Computed values

DFT-PBEsol gives rocksalt ScN (+1% isotropic strain within the (001) plane) a cell volume per atom of 11.3 Å3/atom. Experimentally, unstrained ScN (Fm-3m) has a volume of 10.94 Å³/atom (diffraction). PET-OMAD-S (machine-learned potential) gives PdCoSbAs (No. 25) (-2.4% isotropic strain within the (001) plane) a cell volume per atom of 16.5 Å3/atom. DFT-PBEsol gives Zr₃HfN₄ (No. 12) (+1.2% uniaxial strain parallel to [100]) a cell volume per atom of 11.8 Å3/atom. DFT-PBE gives Pd₇Fe₁₆Ho₆ (No. 225) a cell volume per atom of 16.2 Å3/atom. PET-MAD-S 1.6 (machine-learned potential) predicts that GaV₃Ta₃Ge (No. 146) (at 20 GPa) has a cell volume per atom of 13.8 Å3/atom. DFT-r2SCAN gives L21 AlFe₂Ta a cell volume per atom of 12.6 Å3/atom. DFT (LDA) predicts that WMoO₅ (No. 38) has a cell volume per atom of 12.9 Å3/atom. MACE-MPA-0 (machine-learned potential) gives SnTa₃O₆ (No. 193) a cell volume per atom of 14.5 Å3/atom. DFT (LDA) predicts that SnTiPb₂O₆ (No. 99) (+2% uniaxial strain parallel to [110]) (remark: doubtful: it relaxed to a cell whose proportions differ from the given one's by over 8%) has a cell volume per atom of 12.7 Å3/atom. SevenNet-l3i5 (machine-learned potential) gives tetragonal WMgSr₂O₆ (+0.5% uniaxial strain parallel to [001]) a cell volume per atom of 12.9 Å3/atom. MACE-MPA-0 (machine-learned potential) predicts that α-Ta has a cell volume per atom of 18.3 Å3/atom. Experimentally, it has a volume of 18.06 Å³/atom (diffraction). DFT-r2SCAN gives InAlO3 (C2/m) a cell volume per atom of 10.9 Å3/atom.